Computed values

GaAl2BN4 in Pm; r²SCAN (remark: doubtful); reciprocal of the direction-averaged inverse hole effective mass: 0.762 m0
Y2Sc2Si2N in No. 139; r²SCAN; atomic volume: 19.7 Å³ per atom
BaCaTi2O6 in No. 146; GGA-PBEsol; isotropic aggregate VP: 6.576 km/s; vt (polycrystal): 3.472 km/s; θD^el: 492.9 K
Fe3GaN in No. 221; PET-OMAD-S (machine-learned potential); atomic volume: 9.9 Å³ per atom
HfTi2SiC4 in No. 156, (0001) plane strained biaxially by +1.6%, remaining dimensions unchanged; GGA-PBEsol; strain energy: 8.039 meV/atom; average in-plane stress (tensile positive): 6.090 GPa
Cd2SiO4 in No. 139; WC (remark: without LO-TO splitting); highest-frequency Γ mode without LO–TO splitting: 818 1/cm
Hf3C2 in No. 166; HSE (remark: doubtful: it includes the strain energy of another functional's geometry); formation energy from the elements: -0.89 eV per atom
ZrSc3Ag4Ga4 in No. 12; PET-OMat-S (machine-learned potential); shear modulus (VRH average): 40.97 GPa; modulus of elasticity (Hill average): 105.7 GPa; highest Gamma-point phonon wavenumber of the calculated cell: 242.9 1/cm; E_mix (ref. ScAgGa and ZrAgGa, both P63/mmc): 0.869 meV/atom; Poisson's ratio (Voigt–Reuss–Hill average): 0.290; isotropic aggregate VP: 4.474 km/s
CaAgLaGa in F-43m; PBEsol+D3; average DOS within approximately ±0.2 eV of the Fermi level: 0.667 states/eV per atom; mean magnitude of the group velocity on the Fermi surface: 4.299 10⁵ m/s
Ba2ZrSnN4 in No. 82; GGA-PBEsol (remark: without LO-TO splitting); highest-frequency Γ mode without LO–TO splitting: 734 1/cm
LiLaS2 in No. 160; WC; theoretical minimum direct band gap: 2.384 eV
InGaAl2Sb4 in P-4m2; r²SCAN; me*: 0.13 m0
anti-Ruddlesden–Popper Ca4As2O in No. 139; DD-RSH-CAM; theoretical minimum direct band gap: 2.409 eV
cubic Ba2BiTaO6 in No. 225; optB88-vdW (remark: doubtful: it includes the strain energy of another functional's geometry); formation energy from the elements: -2.85 eV per atom
MgCu2SiS4 in No. 121, +0.75% (001) biaxial strain; GGA-PBEsol (remark: without LO-TO splitting); highest-frequency Γ mode without LO–TO splitting: 494 1/cm
TaCr2 in Fd-3m, +0.75% biaxial strain in the (111) plane; GGA-PBEsol; lowest zone-centre optic mode frequency (negative when imaginary): 150.8 1/cm
TiMo2RuN4 in No. 164; r²SCAN; formation energy from the elements: -0.56 eV per atom
HfFe4Pd in No. 216, strained +6.75% in shear between [110] and [001]; LDA; total magnetic moment per atom: 1.31 Bohr magnetons per atom
CrCuTe4 in P2/m, +1.5% biaxial strain in the (100) plane; GGA-PBEsol; atomic volume: 25.1 Å³ per atom
TaNi4Ga in No. 216; BEEF-vdW; average DOS within approximately ±0.2 eV of the Fermi level: 1.015 states/eV per atom
Zr8CoNi3 in No. 89; LDA (remark: doubtful: it includes the strain energy of another functional's geometry); E_mix (ref. Zr2Co and Zr2Ni, both I4/mcm): -1.514 meV/atom
Be2Au in No. 227; PET-OMat-S (machine-learned potential); formation energy from the elements: -0.14 eV per atom
Al4P3As in No. 115, uniaxial strain ε = +0.8% along [100]; GGA-PBEsol; theoretical minimum direct band gap: 1.319 eV
anticotunnite Li2O, +1.2% (001) biaxial strain; r²SCAN; theoretical bandgap energy: 6.44 eV [experiment: unstrained Li2O (Fm-3m): band gap 8.0 eV]
RbAgSe in No. 129; SG4; C33: 33.17 GPa; C44: 10.22 GPa; Poisson's ratio (Voigt–Reuss–Hill average): 0.279; isotropic aggregate VP: 2.739 km/s; vt (polycrystal): 1.516 km/s; θD^el: 167.2 K
TiPdAl in P63/mmc; HISS; atomic volume: 15.1 Å³ per atom
Ba4PtP in P2/m, +0.5% biaxial strain in the (010) plane; GGA-PBEsol; average DOS within approximately ±0.2 eV of the Fermi level: 0.678 states/eV per atom; strain energy: 0.214 meV/atom; average in-plane stress (tensile positive): 0.136 GPa
pyrite-type MgO2, uniaxial strain ε = +3% along [001]; GGA-PBEsol; theoretical minimum direct band gap: 3.960 eV [experiment: MgO2 (Pa-3): optical gap 4.41 eV (nanostructure, UV-Vis absorption)]
Al4N3Sb in No. 25; PET-MAD-S 1.6 (machine-learned potential); formation energy from the elements: -0.93 eV per atom
ZrMoS3Te in No. 156; HSE; theoretical bandgap energy: 0.00 eV
CaZnGe2 in R-3m; LDA; theoretical bandgap energy: 0.00 eV
BaBi2O4 in No. 12; r²SCAN+D3(BJ); cell length a: 19.66 Å; length of lattice vector b: 4.428 Å; c-axis length: 6.148 Å; density: 7.690 g/cc; mean nearest-neighbour distance: 2.147 Å; cell angle beta (conventional cell): 92.03 deg